Compound	Space group	System	Theory	Remark	Result	lab value
(11-20)-oriented trigonal BaZrS₃ surface	No. 156	4.5 Å film	HSE06@PBE	-	ionization potential (IP) 6.05 eV	-
GaAlN2	R3m	Sn substituting for Ga (site 2 of 4), 25% Sn	DFT (LDA)	doubtful: the moment doesn't fit the electron count, so bands are partly filled on this k-mesh	net spin magnetisation per cell 0.654 Bohr magnetons; maximum site-projected spin moment 0.291 Bohr magnetons	-
trigonal ordered CdS₀.₅Se₀.₅	No. 156	neutral native sulfur interstitial (Sᵢ), 36-atom cell	HSE06@PBE	-	calculated widest DOS gap near the Fermi level EF 1.496 eV; calculated energy of the lowest unoccupied state relative to the highest occupied state 1.496 eV	-
trigonal S	No. 152	-	PBE+D3(BJ)	-	volume 24.0 A^3/atom	S (Fddd): volume = 25.52 Å³/atom (diffraction)
(001)-oriented α-MoSi₂ surface	No. 139	15.6 Å film	rVV10	-	workfunction 4.59 eV	MoSi2 (I4/mmm): work function = 4.73 eV
monoclinic Cu₃In₂AlO₆	No. 12	-	DFT-PBEsol	without LO-TO splitting	top zone-centre optical mode 689 cm^-1	-
BiSbSeTe2	R3m	sheet, 2 layers	hybrid DFT (HSE06)	-	calculated direct band gap 0.853 eV	-
(11-20)-oriented rhombohedral ordered Na₀.₅K₀.₅Cl surface	No. 166	8.5 Å film	HSE06@PBE	-	ionization potential (IP) 7.11 eV	-
(110)-oriented tetragonal ScAg₂ surface	No. 139	12.6 Å film	vdW-DF-cx	doubtful: it includes the strain energy of another functional's geometry	surface energy σ 1.49 J/m^2	-
hexagonal ordered W₀.₅Mo₀.₅S₂	No. 187	antimony-for-tungsten substitution (Sb_{W}), 1 in 4	PW91	doubtful: it includes the strain energy of another functional's geometry	substitutional energy 5.48 eV	-
GeAsSe	-	aluminum-for-germanium substitution (Al_{Ge}) (site 2 of 2) in a sheet, 1 in 8	r²SCAN+D3(BJ)	-	ionization potential (IP) 5.86 eV	-
(11-20)-oriented rhombohedral FePtSi₄ surface	No. 166	5.7 Å film	DFT-PBEsol	doubtful	mean density of states in a window of roughly ±0.2 eV centred on EF 0.461 states/eV per atom	-
hexagonal ordered In₀.₅Ga₀.₅Se	No. 186	2D sheet, 3 layers	HSE06@PBE	doubtful	ionization potential (IP) 6.02 eV	-
antiperovskite Ca₃NSb	-	arsenic-for-antimony substitution (As_{Sb}), 1 in 7	SevenNet-l3i5 (machine-learned potential)	-	substitutional energy 0.01 eV	-
ZrTaC2	R-3m	(11-20) surface, 9.6 Å film	DFT-PBE	doubtful: it includes the strain energy of another functional's geometry	surface energy σ 3.34 J/m^2	-
zinc-blende InSb	F-43m	Ge substituting for Sb, 1 in 16	DFT-PBE	doubtful	net spin magnetisation per cell 0.263 Bohr magnetons; maximum site-projected spin moment 0.018 Bohr magnetons	-
ZnSe	-	(110) film, about 10 Å thick, with O for the outermost Se	PBE+D3	-	ionization potential (IP) 5.01 eV	-
TaCo2	Fd-3m	Au substituting for Co, 1 in 16	DFT-PBEsol	-	a 6.697 Å; average distance from the dopant site to its 6 nearest neighbors 2.465 Å; relative variation of the volume per atom 2.604 %	-
triclinic ScInGeSiO₇	No. 1	-	MACE-MPA-0 (machine-learned potential)	-	volume 12.7 A^3/atom	-
(11-20)-oriented rhombohedral ordered Hg₀.₅Zn₀.₅S surface	No. 160	5.9 Å film	HSE06@PBE	-	calculated direct band gap 2.536 eV	-
monoclinic ordered W₀.₅Mo₀.₅Te₂	No. 11	neutral hydrogen interstitial defect (Hᵢ), 24-atom cell, from the pure elements	PBE+D3(BJ)	-	energy of formation 0.43 eV	-
(11-20)-oriented trigonal HfZr₂S₆ surface	No. 164	4.7 Å film	DFT (LDA)	doubtful: it includes the strain energy of another functional's geometry	surface energy σ 0.22 J/m^2	-
cubic Zr₄CN₃	No. 221	neutral nitrogen-site vacancy (V_{N}), 32-atom cell	DFT-PBEsol	-	mean density of states in a window of roughly ±0.4 eV centred on EF 0.301 states/eV per atom	-
tetragonal ordered Ta₀.₅Nb₀.₅C	No. 123	neutral niobium-site vacancy (V_{Nb}), 32-atom cell, from the pure elements	revTPSS	doubtful: it includes the strain energy of another functional's geometry	energy of formation 4.44 eV	-